In3Ga5As8 in Fmm2 was studied in RS-DDH, where its calculated widest gap near the Fermi level equals 0.576 eV and its calculated gap between filled and empty levels equals 0.576 eV.
Within DD-RSH-CAM, RbAuC2 in P4/mmm is found to have a calculated widest gap near the Fermi level of 4.098 eV and a calculated gap between filled and empty levels of 4.098 eV.
Be substituting for Mg (next to 5 S and 1 Se) in Mg4Pb4S7Se in C2/m (1 in 8) was studied in r2SCAN meta-GGA, where its calculated widest gap near the Fermi level equals 0.973 eV and its calculated gap between filled and empty levels equals 0.973 eV.
Within HSE06 hybrid DFT, a neutral native oxygen interstitial in K3CrO8 in I-42m (24-site supercell) is found to have a calculated widest gap near the Fermi level of 3.259 eV, a calculated gap between filled and empty levels of 3.259 eV, a net spin moment of the cell of 2 μB and a largest spin moment on one atom of 1.399 μB.
Iridium replacing copper in CuC2N3 in Cmcm (16.7% Ir-doped) was studied in r2SCAN+D3(BJ)-ATM, where its calculated widest gap near the Fermi level equals 0.853 eV and its calculated gap between filled and empty levels equals 0.233 eV.
Pb substituting for Cu in Cu2InAlS4 in I-42m (1 in 8) was studied in r2SCAN meta-GGA, where its calculated widest gap near the Fermi level equals 0.714 eV and its calculated gap between filled and empty levels equals 0.000 eV.
When In0.75Ga0.25P (P63mc) is measured, the band gap is 1.6 eV (nanostructure, 10 K, photoluminescence assigned to band-to-band emission). Within DFT (PBEsol), a neutral missing phosphorus atom (next to 2 Ga and 2 In) in In3GaP4 in P-4m2 (32-site supercell) is found to have a calculated widest gap near the Fermi level of 0.508 eV and a calculated gap between filled and empty levels of 0.000 eV.
As measured, CsIO3 (R3m) has a band gap of 4.2 eV (powder). CsIO3 in Pmn2_1 was studied in r2SCAN meta-GGA, where its calculated widest gap near the Fermi level equals 3.434 eV and its calculated gap between filled and empty levels equals 3.434 eV.
Phosphorus replacing arsenic in TeAsI in C2/m (1-in-12 replacement) was studied in HSE06+D3(BJ), where its calculated widest gap near the Fermi level equals 0.924 eV and its calculated gap between filled and empty levels equals 0.924 eV.
Within HSE06 hybrid DFT, gallium replacing germanium (next to 2 S and 4 Se) in a sheet of Sn2Ge2S3Se5 (1-in-4 replacement) is found to have a calculated widest gap near the Fermi level of 0.973 eV and a calculated gap between filled and empty levels of 0.000 eV.
A neutral tellurium-on-selenium antisite defect in Pb3SnSeTe3 in Pmm2 (32-site supercell) was studied in r2SCAN+rVV10, where its calculated widest gap near the Fermi level equals 0.292 eV and its calculated gap between filled and empty levels equals 0.292 eV.
Within optB88-vdW, cadmium replacing aluminum (site 1 of 2) in InGaAl2S6 in R3 (1-in-6 replacement) (remark: doubtful: the moment doesn't fit the electron count, so bands are partly filled on this k-mesh) is found to have a calculated widest gap near the Fermi level of 1.271 eV and a calculated gap between filled and empty levels of 0.000 eV.